Computed values

When Zn2SiO4 in R-3 is calculated with BEEF-vdW, with its ensemble's spread, the formation energy is -2.06 eV atom⁻¹. Experiment gives it a formation enthalpy of -1636.7 kJ/mol (298 K).
We ran HSE06, corrected for spin-orbit coupling on Cs₃Cu₂I₅ in Pnma, orthorhombic and found that its formation energy is -1.18 eV atom⁻¹.
When defect chalcopyrite HgGa₂Se₄ in I-4, tetragonal is calculated with DFT (PBEsol), the formation energy is -0.48 eV atom⁻¹.
When D024 TiPd₃ in P6₃/mmc, hexagonal is calculated with PET-OMATPES (a learned potential that was trained on r2SCAN), at its own relaxed structure and not DFT's, the formation energy is -0.65 eV atom⁻¹. Experimentally, it has a formation enthalpy of -260 kJ/mol (powder, direct synthesis calorimetry).
We ran BLYP on CsHoZnTe₃ in Cmcm, orthorhombic and found that its formation energy is -1.17 eV atom⁻¹.
We ran vdW-DF3-opt2 on CeB6 in Pm-3m and found that its formation energy is -0.52 eV atom⁻¹. When it is measured, the formation enthalpy is -81 kcal/mol (298 K).
When SiB₆ in Pm-3m, cubic is calculated with SCAN, the formation energy is 0.51 eV atom⁻¹. Experiment gives SiB6 (phase not stated) a formation enthalpy of -122 kJ/mol, or -0.181 eV/atom.
We ran rev-vdW-DF2 on thenardite-type Ag₂SO₄ and found that its formation energy is -0.89 eV atom⁻¹. In the lab, it shows a formation enthalpy of -716 kJ/mol, or -1.06 eV/atom (298.15 K, evaluated thermochemical table).
When skutterudite CoAs3 in Im-3 is calculated with vdW-DF-cx, the formation energy is -0.33 eV atom⁻¹.
We ran rVV10 on Mg₃Sb₂ in P-3m1, trigonal and found that its formation energy is -0.34 eV atom⁻¹. In experiments on it, the formation enthalpy is -300.1 kJ/mol.
When Tl₄Nb₂S₁₁ in P-1, triclinic is calculated with RPBE (remark: it relaxed far from the starting structure), the formation energy is -0.56 eV atom⁻¹.
When cotunnite-type SrH₂ in Pnma, orthorhombic is calculated with HSE06+D3, the formation energy is -0.69 eV atom⁻¹. Experimentally, it has a formation enthalpy of -177 kJ/mol.